[r2SCAN+D3(BJ)] BaSrCuO2Te (P4mm), superlattice period 1 + 1: theoretical band gap = 0.00 eV
[PBE] Sn2SiGeC4 (P3m1), 2 + 2 superlattice: theoretical band gap = 1.21 eV
[HSE06+D3(BJ)-ATM] In3AlP4 (Amm2): theoretical band gap = 1.74 eV [lab value: In3AlP4 (alloy, P63mc): band gap = 2.05 eV (nanostructure, 300 K, cathodoluminescence)]
[r2SCAN+rVV10] molybdenum disulphide (MoS2), freestanding sheet, bilayer, one layer rotated by 180°, S at the hollow site: theoretical band gap = 1.36 eV
[LDA] AlGaPSb (Pm), superlattice period 2 + 2: theoretical band gap = 0.00 eV
[rev-vdW-DF2] ZrS2, sheet: theoretical band gap = 1.07 eV
[PBE] Si6GeCSn4 (P-4m2), superlattice period 1 + 1: theoretical band gap = 0.00 eV
[PBE] GaAlSbAs (Pc), superlattice period 2 + 2: theoretical band gap = 0.15 eV
[HSE06@PBE] Ga2TeSe, freestanding sheet, bilayer, one layer rotated by 180°, Se at the hollow site: theoretical band gap = 1.48 eV
[PBEsol] SnC (P63mc): theoretical band gap = 0.87 eV
[PBE0@PBE] CdI2-type hafnium disulphide (remark: doubtful: the step to a band edge, which was taken from another method's bands, may not hold here): theoretical band gap = 2.38 eV [lab value: band gap = 1.9 eV]
[HSE06] Pb4SSe3 (Pmm2): theoretical band gap = 0.65 eV
[LDA (VWN)] YInCl2, freestanding sheet, 2L, θ = 180°, Cl atop In: theoretical band gap = 0.00 eV
[GW (G₀W₀@PBE)] antiperovskite Li3OBr (Pm-3m): theoretical band gap = 6.33 eV
[PBEsol] TiVO4 (P-421m), superlattice period 2 + 2: theoretical band gap = 0.00 eV
[BLYP] ZnAlPS (R3m): theoretical band gap = 2.03 eV
[GW (G₀W₀@PBE)] anatase TiO2 (I41/amd): theoretical band gap = 3.53 eV [lab value: band gap = 3.2 eV (anatase)]
[LDA] SnSeTe, freestanding sheet: theoretical band gap = 0.00 eV
[HSE06] NbSbTe8 (P422), superlattice period 1 + 1: theoretical band gap = 0.00 eV
[r2SCAN] HfTiNb2C2N2 (P3m1), 2 + 2 superlattice: theoretical band gap = 0.00 eV
[HSE06@PBE] Li2SrNb2O7 (I4/mmm): theoretical band gap = 3.49 eV
[HSE06@PBE] molybdenum diselenide (MoSe2), freestanding sheet, 2L, parallel orientation, Se eclipsing Se: theoretical band gap = 1.88 eV
[PBE0] InAl3As2P2 (Amm2), superlattice period 1 + 1: theoretical band gap = 2.59 eV
[optB86b-vdW] Mn2Co2SbAs (P-4m2), 1 + 1 superlattice: theoretical band gap = 0.00 eV
[HSE06@PBE] WSSe, sheet: theoretical band gap = 2.37 eV
[GW (G₀W₀@PBEsol)] ZrSnGeSiO8 (Pm), 1 + 1 superlattice: theoretical band gap = 3.73 eV
[PBEsol] ErThAu2 (Pmma), 1 + 1 superlattice: theoretical band gap = 0.00 eV
[PW91] BaSrMoWO6 (P4mm), 1 + 1 superlattice: theoretical band gap = 0.00 eV
[LDA] InGaS2, freestanding sheet, bilayer, one layer rotated by 180°, S at the hollow site: theoretical band gap = 1.23 eV
[PBE] TaWGeSi3 (Cm): theoretical band gap = 0.00 eV
[MS2] MnP-type PtGe (Pnma): theoretical band gap = 0.00 eV [lab value: band gap = 0 eV (B31, a metal, no gap)]
[PBE] wurtzite aluminum arsenide: theoretical band gap = 1.69 eV [lab value: AlAs (zincblende, F-43m): band gap = 2.15 eV (300 K, indirect)]